Computed values

[HISS+SOC] HgSnSe (space group Cmme): calculated energy gap = 0.00 eV
[r2SCAN+SOC] Ag2ZnBr4 (space group I-4): cell volume per atom = 29.4 A^3/atom
[r2SCAN+rVV10] HfTi2GeO8 (space group Pmmm): cell volume per atom = 10.7 A^3/atom
[DFT-HSE06] CuAuSn (space group R-3m): formation energy per atom = -0.01 eV per atom
[DFT-r2SCAN] AuInSe2 (space group R3m), lattice parameters set to TlInSe2 values: electronic density of states near the Fermi level (within about 0.2 eV) = 0.313 states/eV per atom
[DFT-PBEsol] SmCu2Ge2 (space group I4/mmm) (remark: not the ground state; without LO-TO splitting): ω_max(Γ) = 240 cm⁻¹
[BEEF-vdW] TiV2CN2 (space group P3m1): calculated energy gap = 0.00 eV
[DFT-PBEsol] L12 Pt3In (space group Pm-3m), uniaxially strained by +1.2% along [001] (remark: without LO-TO splitting): ω_max(Γ) = 186 cm⁻¹
[DFT-r2SCAN] ZnTiTa (space group P4/nmm): cell volume per atom = 16.5 A^3/atom
[rev-vdW-DF2] L12 TaCo3 (space group Pm-3m), +0.75% biaxial strain in the (001) plane: cell volume per atom = 11.9 A^3/atom [observed: unstrained TaCo3 (Pm-3m): volume 12.36 Å³/atom (diffraction)]
[LAK] Au2AgIn2Sn (space group P-4m2): electronic density of states near the Fermi level (within about 0.2 eV) = 0.346 states/eV per atom
[DFT-HSE06] NiAu3 (space group P4/mmm): frequency of the lowest Γ-point optical mode (negative values denote imaginary frequencies) = 77.49 cm⁻¹
[optPBE-vdW] Mo2STe3 (space group P-3m1): cell volume per atom = 24.7 A^3/atom
[DFT-HSE06] Rb2LiAlF6 (space group P-3m1), (11-20) in-plane biaxial strain of -3%, no out-of-plane cell relaxation: frequency of the lowest Γ-point optical mode (negative values denote imaginary frequencies) = 54.83 cm⁻¹
[DFT-r2SCAN] Pb2SeTe (space group Pmm2), +0.8% uniaxial strain along [010]: calculated energy gap = 0.72 eV [observed: unstrained PbSe0.5Te0.5 (alloy, Fm-3m): band gap 0.3 eV (300 K, optical gap)]
[DFT-r2SCAN] rhombohedral Al4C3, uniaxially strained by -1.5% along [1-100], zero transverse strain: calculated E_g^dir = 2.369 eV
[DFT-PBEsol] BaIr (space group R-3m) (remark: doubtful): spin polarization ratio near the Fermi energy = 3.75 %
[LAK] LaZn2Ga3 (space group P6/mmm): electronic density of states near the Fermi level (within about 0.2 eV) = 0.389 states/eV per atom
[SCAN] Ti3MnFe2 (space group P4/mmm): net magnetic moment μ = 0.10 μB per atom
[SevenNet-0+D3(BJ) (machine-learned potential)] HfZrS4 (space group P2/m), uniaxially strained by -2% along [010] (remark: without LO-TO splitting): ω_max(Γ) = 340 cm⁻¹
[DFT-r2SCAN] Sr2Se5S (space group P1): hole effective mass m_h* harmonically averaged over directions = 0.602 m₀, highest Gamma-point phonon wavenumber of the calculated cell = 367.7 cm⁻¹, mixing energy relative to SrSe3 and SrS3 in the Pc structure = 20.09 meV per atom
[r2SCAN+D3(BJ)] Al5PAsSb3 (space group Imm2): cell volume per atom = 25.8 A^3/atom
[r2SCAN+rVV10] Hf2SSe2Te (space group P3m1), on the lattice of Ge2SSe2Te: electronic density of states near the Fermi level (within about 0.2 eV) = 0.228 states/eV per atom
[AM05] HfSnGe2O8 (space group Pmmm): hole effective mass m_h* harmonically averaged over directions = 1.509 m₀